First-principles data

Crystal & Symmetry & measured & Method & Remark & Result \\
\hline
Na2SrGeCl6 & R3 & - & MACE-MPA-0 (machine-learned potential) & - & Voigt–Reuss–Hill shear modulus 9.31 GPa; Hill-averaged Young's modulus 24.44 GPa; elastic stiffness coefficient c$_{11}$ 32.28 GPa; elastic stiffness coefficient c$_{12}$ 15.32 GPa; elastic stiffness coefficient c$_{13}$ 16.83 GPa; elastic stiffness coefficient c$_{33}$ 32.98 GPa \\
SrAuSn & No. 129 & - & SevenNet-l3i5 (machine-learned potential) & - & Voigt–Reuss–Hill shear modulus 11.21 GPa; Hill-averaged Young's modulus 30.43 GPa; elastic stiffness coefficient c$_{11}$ 54.70 GPa; elastic stiffness coefficient c$_{12}$ 15.88 GPa; elastic stiffness coefficient c$_{13}$ 30.95 GPa; elastic stiffness coefficient c$_{33}$ 60.23 GPa \\
Cd$_3$HgSn$_4$S$_4$ & No. 8 & - & PET-OMat-S (machine-learned potential) & - & Voigt–Reuss–Hill shear modulus 8.68 GPa; Hill-averaged Young's modulus 23.25 GPa; maximum zone-centre vibrational frequency of the computational cell 238.0 cm-1; VRH Poisson's ratio 0.339; isotropic aggregate V$_P$ 2.443 km s⁻¹; transverse wave speed c$_T$ in a polycrystalline solid 1.206 km s⁻¹ \\
CsKCd$_2$As$_2$ & No. 164 & - & PBEsol & - & Voigt–Reuss–Hill shear modulus 17.36 GPa; Hill-averaged Young's modulus 43.14 GPa; elastic stiffness coefficient c$_{11}$ 78.82 GPa; elastic stiffness coefficient c$_{12}$ 32.80 GPa; elastic stiffness coefficient c$_{13}$ 9.24 GPa; elastic stiffness coefficient c$_{33}$ 30.09 GPa \\
Nb$_5$Fe & No. 123 & - & MEAM (force field) & - & Voigt–Reuss–Hill shear modulus 36.74 GPa; Hill-averaged Young's modulus 103.0 GPa; elastic stiffness coefficient c$_{11}$ 235.7 GPa; elastic stiffness coefficient c$_{12}$ 148.6 GPa; elastic stiffness coefficient c$_{13}$ 142.7 GPa; elastic stiffness coefficient c$_{33}$ 226.2 GPa \\
AgRhSnS4 & Imma & - & PET-OMAD-S (machine-learned potential) & - & Voigt–Reuss–Hill shear modulus 30.59 GPa; Hill-averaged Young's modulus 82.16 GPa; VRH Poisson's ratio 0.343; isotropic aggregate V$_P$ 4.824 km s⁻¹; transverse wave speed c$_T$ in a polycrystalline solid 2.360 km s⁻¹; elastic-constant Debye temperature T$_D$ 291.9 K \\
YSO & No. 64 & - & SevenNet-l3i5 (machine-learned potential) & - & Voigt–Reuss–Hill shear modulus 39.76 GPa; Hill-averaged Young's modulus 104.7 GPa; VRH Poisson's ratio 0.316; isotropic aggregate V$_P$ 5.734 km s⁻¹; transverse wave speed c$_T$ in a polycrystalline solid 2.973 km s⁻¹; elastic-constant Debye temperature T$_D$ 386.4 K \\
RbIF$_6$ & No. 148 & - & PBEsol & - & Voigt–Reuss–Hill shear modulus 6.42 GPa; Hill-averaged Young's modulus 16.05 GPa; elastic stiffness coefficient c$_{11}$ 22.20 GPa; elastic stiffness coefficient c$_{12}$ 7.07 GPa; elastic stiffness coefficient c$_{13}$ 3.92 GPa \\
Mo$_3$Ag & No. 10 & - & EAM (force field) & - & Voigt–Reuss–Hill shear modulus 88.56 GPa; Hill-averaged Young's modulus 229.2 GPa; VRH Poisson's ratio 0.294; isotropic aggregate V$_P$ 5.508 km s⁻¹; transverse wave speed c$_T$ in a polycrystalline solid 2.974 km s⁻¹; elastic-constant Debye temperature T$_D$ 388.9 K \\
Sc2AgP2O & C2/m & - & MACE-MPA-0 (machine-learned potential) & - & Voigt–Reuss–Hill shear modulus 38.69 GPa; Hill-averaged Young's modulus 101.0 GPa; VRH Poisson's ratio 0.305; isotropic aggregate V$_P$ 5.421 km s⁻¹; transverse wave speed c$_T$ in a polycrystalline solid 2.874 km s⁻¹; elastic-constant Debye temperature T$_D$ 377.2 K \\
BiSb3Te6 & Pm & BiSb3Te6 (alloy, R-3m): shear modulus 20 GPa (ultrasonic pulse-echo); Bi0.5Sb1.5Te3 (alloy, R-3m): Young's modulus 48 GPa (polycrystal, spark plasma sintered, grain size about 0.5 um, pulse-echo), Poisson's ratio 0.28 (polycrystal, hot pressed) & MACE-MPA-0+D3(BJ) (machine-learned potential) & - & Voigt–Reuss–Hill shear modulus 17.67 GPa; Hill-averaged Young's modulus 45.82 GPa; maximum zone-centre vibrational frequency of the computational cell 171.8 cm-1; formation energy referenced to the R$\bar{3}$m phases of Sb$_2$Te$_3$ and Bi$_2$Te$_3$ 1.803 meV atom⁻¹; VRH Poisson's ratio 0.297 \\
AuPd & No. 59 & - & r2SCAN & - & Voigt–Reuss–Hill shear modulus 41.56 GPa; Hill-averaged Young's modulus 115.3 GPa; VRH Poisson's ratio 0.387; isotropic aggregate V$_P$ 3.808 km s⁻¹; transverse wave speed c$_T$ in a polycrystalline solid 1.637 km s⁻¹; elastic-constant Debye temperature T$_D$ 217.5 K \\
RhIn$_2$ & No. 140 & - & PET-MAD-S 1.6 (machine-learned potential) & doubtful & Voigt–Reuss–Hill shear modulus 40.45 GPa; Hill-averaged Young's modulus 107.4 GPa; elastic stiffness coefficient c$_{11}$ 193.4 GPa; elastic stiffness coefficient c$_{12}$ 39.07 GPa; elastic stiffness coefficient c$_{13}$ 68.43 GPa; elastic stiffness coefficient c$_{33}$ 200.0 GPa \\
BeZn$_4$S$_2$Se$_3$ & No. 160 & - & MACE-MPA-0 (machine-learned potential) & - & Voigt–Reuss–Hill shear modulus 28.73 GPa; Hill-averaged Young's modulus 75.01 GPa; elastic stiffness coefficient c$_{11}$ 104.8 GPa; elastic stiffness coefficient c$_{12}$ 47.19 GPa; elastic stiffness coefficient c$_{13}$ 35.83 GPa; elastic stiffness coefficient c$_{33}$ 131.7 GPa \\
Cu$_2$HgGeS$_2$Se$_2$ & No. 5 & - & PBEsol & - & Voigt–Reuss–Hill shear modulus 26.30 GPa; Hill-averaged Young's modulus 70.36 GPa; VRH Poisson's ratio 0.338; isotropic aggregate V$_P$ 4.181 km s⁻¹; transverse wave speed c$_T$ in a polycrystalline solid 2.070 km s⁻¹; elastic-constant Debye temperature T$_D$ 250.5 K \\
ordered Ba$_{0.25}$Ca$_{0.75}$Se & No. 194 & - & MACE-MPA-0 (machine-learned potential) & - & Voigt–Reuss–Hill shear modulus 28.19 GPa; Hill-averaged Young's modulus 70.10 GPa; elastic stiffness coefficient c$_{11}$ 80.05 GPa; elastic stiffness coefficient c$_{12}$ 28.03 GPa; elastic stiffness coefficient c$_{13}$ 27.79 GPa; elastic stiffness coefficient c$_{33}$ 82.73 GPa \\